trigonal ordered Cd<sub>0.25</sub>Mg<sub>0.75</sub>Se<sub>0.25</sub>Te<sub>0.75</sub> (space group P3m1, #156) by HSE06 -> calculated band gap 2.2 eV
3R-silver aluminate, under 6 GPa by r²SCAN -> calculated band gap 2.0 eV; vs experimental value: AgAlO2 (3-layer polytype, R-3m) at ambient pressure: band gap 3.2 eV (powder, diffuse reflectance)
LaTaO4 (space group Cmc21), +3% biaxial strain in the (100) plane by HSE06 -> calculated band gap 5.1 eV
rhombohedral CsNa<sub>2</sub>BiBr<sub>6</sub> (space group R3, #146), -1.2% equibiaxial strain in (0001) by WC -> calculated band gap 3.5 eV
Ba2ZnWO6 (space group Fm-3m), +3.6% biaxial strain in the (110) plane by HSE06 -> calculated band gap 4.4 eV
trigonal InAuNiSn (space group P3m1, #156), biaxially strained by +1.5% in the (11-20) plane, cell otherwise fixed by HSE06 -> calculated band gap 0.0 eV
ZrGa2Si (space group P4/mmm) by LDA -> calculated band gap 0.0 eV
monoclinic Rb<sub>2</sub>KInBr<sub>4</sub> (space group P2/m, #10), +1% [001] uniaxial strain by sX-LDA -> calculated band gap 3.4 eV